{"compound": "Mg2SnSiN4", "space_group": "I-42m, tetragonal", "system": "at 4 GPa", "method": "DD-RSH-CAM", "calculated minimum vertical band gap [eV]": 4.026}
{"compound": "ZrTa3Al2", "space_group": "Fmm2, orthorhombic", "method": "r2SCAN+SOC", "mean atomic volume [Å^3/atom]": 17.9}
{"compound": "Mo3Sb", "space_group": "Pm-3n, cubic", "method": "PBEsol", "Poisson's ratio (Voigt–Reuss–Hill average)": 0.310, "polycrystalline longitudinal elastic wave velocity vl [km s⁻¹]": 6.012, "shear sound speed (polycrystalline) [km s⁻¹]": 3.153, "θD from elastic constants [K]": 415.0}
{"compound": "ZnInGa", "space_group": "P4/nmm, tetragonal", "method": "rev-vdW-DF2", "density of states within about 0.2 eV of the Fermi energy [states/eV per atom]": 0.395}
{"compound": "Sr2NbO4", "space_group": "I4/mmm, tetragonal", "system": "at 20 GPa", "method": "PBEsol", "mean atomic volume [Å^3/atom]": 12.8}
{"compound": "Lu2HfIr3Co3In3", "space_group": "Imm2", "method": "optB88-vdW", "remark": "not the ground state; doubtful: it includes the strain energy of another functional's geometry", "heat of formation [eV atom⁻¹]": -0.42}
{"compound": "VTa4HfC6", "space_group": "P-3m1, trigonal", "method": "HISS", "density of states within about 0.4 eV of the Fermi energy [states/eV per atom]": 0.266}
{"compound": "CuGeAsTe", "space_group": "R3m, rhombohedral", "method": "TM", "density of states within about 0.2 eV of the Fermi energy [states/eV per atom]": 0.275, "mean Fermi speed [10⁵ m/s]": 4.507}
{"compound": "MoRu", "space_group": "P21/m, monoclinic", "method": "MS-PBEl", "density of states within about 0.2 eV of the Fermi energy [states/eV per atom]": 1.012}
{"compound": "SrCaBi3", "space_group": "C2/c, monoclinic", "method": "PBEsol", "mean atomic volume [Å^3/atom]": 32.9}
{"compound": "ReRh2", "space_group": "Cmcm, orthorhombic", "system": "-1% biaxial strain in the (010) plane", "method": "r2SCAN", "unit-cell edge length a [angstrom]": 2.676, "b lattice parameter [angstrom]": 14.29, "lattice parameter c [angstrom]": 4.297, "density [g/cm^3]": 15.84, "average nearest-neighbor distance [angstrom]": 2.645, "shortest bond length from Re to its first coordination sphere [angstrom]": 2.657}
{"compound": "AgSn2Bi3", "space_group": "Cc, monoclinic", "method": "r2SCAN", "average nearest-neighbor distance around Ag (CN = 4) [angstrom]": 2.805}
{"compound": "titanium diselenide (TiSe2)", "space_group": "Pbcn, orthorhombic", "method": "HSE06", "mean atomic volume [Å^3/atom]": 21.8, "lab value": "TiSe2 (P-3m1): volume 21.60 Å³/atom (diffraction)"}
{"compound": "ordered Mg0.75Hg0.25S", "space_group": "Cmmm, orthorhombic", "method": "r2SCAN", "remark": "doubtful", "hole conductivity effective mass (directional harmonic mean) [m_0]": 0.488}
{"compound": "Co4Al3Ge", "space_group": "P4/mmm, tetragonal", "method": "MACE-MPA-0 (machine-learned potential)", "lowest optical-branch frequency at the BZ center (negative for an imaginary mode) [1/cm]": 110.0}
{"compound": "InScB2Sb4", "space_group": "I-42m, tetragonal", "method": "MACE-MPA-0 (machine-learned potential)", "remark": "doubtful: it relaxed to a cell whose proportions differ from the given one's by over 8%", "Hill-averaged shear modulus GH [GPa]": 10.04, "VRH-averaged elastic modulus E [GPa]": 28.00, "elastic constant C11 [GPa]": 54.71, "elastic constant C12 [GPa]": 34.47, "elastic constant C13 [GPa]": 36.36, "elastic constant C33 [GPa]": 82.79}
{"compound": "GaGeO3", "space_group": "P-31m, trigonal", "system": "-1.2% uniaxial strain along [11-20]", "method": "DD-PBE0", "calculated bandgap energy [eV]": 4.92}
{"compound": "ordered TiS1.5Te0.5", "space_group": "P3m1, trigonal", "method": "HSE06+D3(BJ)", "remark": "without LO-TO splitting", "maximum zone-center phonon frequency (no LO-TO splitting) [1/cm]": 419}
{"compound": "NbIrCo", "space_group": "P63/mmc, hexagonal", "system": "+3.6% uniaxial strain along [11-20], other dimensions held", "method": "LDA", "density of states within about 0.2 eV of the Fermi energy [states/eV per atom]": 0.795, "strain energy [meV/atom]": 26.04, "uniaxial stress (tension positive) [GPa]": 16.89}
{"compound": "In2Al2PAs3", "space_group": "P3m1, trigonal", "system": "+2.4% biaxial strain in the (10-10) plane, other dimensions held", "method": "PBEsol", "lowest optical-branch frequency at the BZ center (negative for an imaginary mode) [1/cm]": 41.59}
{"compound": "Sr2CaTe3", "space_group": "P-3m1, trigonal", "method": "r2SCAN", "hole conductivity effective mass (directional harmonic mean) [m_0]": 0.371}
{"compound": "Hf2Ti2O", "space_group": "P-3m1, trigonal", "method": "HSE06", "remark": "without LO-TO splitting", "maximum zone-center phonon frequency (no LO-TO splitting) [1/cm]": 459}
{"compound": "BaCa2P2", "space_group": "P-3m1, trigonal", "method": "SCAN", "calculated minimum vertical band gap [eV]": 1.827}
{"compound": "TaMo5Rh2", "space_group": "P-4m2, tetragonal", "method": "r2SCAN", "remark": "doubtful", "density of states within about 0.2 eV of the Fermi energy [states/eV per atom]": 1.091}
{"compound": "ordered In0.4Ga0.6N", "space_group": "I-4m2, tetragonal", "method": "r2SCAN", "lowest optical-branch frequency at the BZ center (negative for an imaginary mode) [1/cm]": 87.42}
{"compound": "Cu2CrInO4", "space_group": "C2/m", "method": "PBEsol+U", "remark": "not the ground state", "maximum spin magnetic moment on a single atom [Bohr magnetons]": 2.959}
{"compound": "Ag4Sn2S2Te3Se", "space_group": "P1", "method": "PBEsol", "Hill-averaged shear modulus GH [GPa]": 13.02, "VRH-averaged elastic modulus E [GPa]": 35.88, "highest zone-center phonon frequency of the computed cell [1/cm]": 276.4, "energy relative to the composition-weighted average of Ag2SnSSe2 and Ag2SnSTe2 in their Cmc21 forms [meV/atom]": 2.393, "Poisson's ratio (Voigt–Reuss–Hill average)": 0.378, "polycrystalline longitudinal elastic wave velocity vl [km s⁻¹]": 3.361}
{"compound": "TiTa3", "space_group": "Immm, orthorhombic", "system": "at 8 GPa", "method": "HSE06", "density of states within about 0.2 eV of the Fermi energy [states/eV per atom]": 1.256, "mean Fermi speed [10⁵ m/s]": 3.964}
{"compound": "In2Al2P3Sb", "space_group": "Cm, monoclinic", "method": "r2SCAN", "density [g/cm^3]": 4.136, "average nearest-neighbor distance [angstrom]": 2.452, "unit-cell edge length a [angstrom]": 13.62, "b lattice parameter [angstrom]": 4.146, "lattice parameter c [angstrom]": 7.183, "conventional unit cell angle β [deg]": 99.61}
{"compound": "Hf2WPd", "space_group": "P4/mmm, tetragonal", "system": "+1.5% uniaxial strain along [110]", "method": "HSE06", "calculated bandgap energy [eV]": 0.00}
{"compound": "MgYInCu", "space_group": "F-43m, cubic", "system": "on the lattice of MgYAgCu", "method": "r2SCAN", "density of states within about 0.2 eV of the Fermi energy [states/eV per atom]": 0.312, "mean Fermi speed [10⁵ m/s]": 8.215, "isotropically averaged Drude plasma energy [eV]": 5.436, "ρ0λ averaged over transport directions [10⁻¹⁶ Ω m²]": 14.38}
{"compound": "PtV2Si2", "space_group": "P4/mbm, tetragonal", "method": "HSE06", "density of states within about 0.2 eV of the Fermi energy [states/eV per atom]": 0.546}